Computed values

Calculations on an oxygen–gallium defect pair (O_N–Ga_Al) in 2H-AlN with hybrid DFT (HSE06) yield a binding energy (positive if they attract) (Ga_Al(0) + O_N(+1) → Ga_Al–O_N(+1)) of 0.00 eV and a binding energy (positive if they attract) (Ga_Al(0) + O_N(-1) → Ga_Al–O_N(-1)) of 1.16 eV. Calculations on tungsten-site germanium (Ge_W) in tungstenite (WS2) in #194 with hybrid DFT (HSE06) (remark: further charges may be stable) yield a transition level above valence band (0/-1) of 0.32 eV, a transition level below conduction band (0/-1) of 1.26 eV, a transition level above valence band (-1/-2) of 0.98 eV and a transition level below conduction band (-1/-2) of 0.61 eV. With r2SCAN with HSE06 band edges, we obtain for magnesium-site lithium (Li_Mg) in Rb4Mg3H10 in #64 (4a site (0, 0, 0), in equilibrium with the host's decomposition products) a formation energy with Fermi level in mid gap of 1.26 eV. With r2SCAN+rVV10 with HSE06 band edges, we obtain for the silicon self-interstitial (Si_i) in SiSe2 in #122 (at the defect's most favorable μ limit) a formation energy with Fermi level in mid gap of 2.98 eV. Calculations on Al on Si's site next to interstitial H in 3C-SiC in F-43m with hybrid DFT (HSE06) (remark: Al_Si(0) may not be converged) yield a binding energy (positive if they attract) (Fermi level at the valence band's top) of 0.96 eV and a binding energy (positive if they attract) (between neutral defects) of 3.19 eV. With DFT (r2SCAN), we obtain for a neutral O vacancy in Gd7YO12 in I212121 (site 8d at 0.1 0.14 0.37, O-rich) a unrelaxed formation energy of 6.93 eV and a change of net moment of 0.0 μB. With r2SCAN+U+rVV10, we obtain for LiV3Cl8 in R-3m a layer thickness between outermost nuclei of 2.78 Å, a layer strain when freed of 0.0 %, a layer spacing in the crystal of 5.75 Å and a shortest contact between layers of 3.68 Å. As measured, BiInO3 (Pnma) has a volume of 13.99 Å³/atom (diffraction). Calculations on BiInO3 in #62 with DFT (r2SCAN) yield a volume of 14 Å³/atom. With DFT (r2SCAN), we obtain for the (001) face of BaCu2P4 in #70 (a half-occupied layer of Ba termination above 2 P) a surface energy of 0.8 J/m2. With DFT (r2SCAN), we obtain for the (010) surface of Cr2IrB2 in Pnnm (ending in B over Ir) a work function of 5.2 eV. With PBE0, we obtain for a fluorine–hafnium defect pair (F_i–Hf_In) in InGaZnO4 in #10 (ordered alloy structure) (remark: the host may rearrange around Hf_In–F_i(+1); Hf_In–F_i can rearrange into a lower defect) a transition level above valence band (+1/0) of 1.13 eV. With r2SCAN with HSE06 band edges, we obtain for a fluorine vacancy defect (Vac_F) in Cs2ZrF6 in #164 a transition level above valence band (+1/0) of 7.13 eV, a transition level below conduction band (+1/0) of 2.09 eV, a transition level above valence band (0/-1) of 8.62 eV and a transition level below conduction band (0/-1) of 0.60 eV.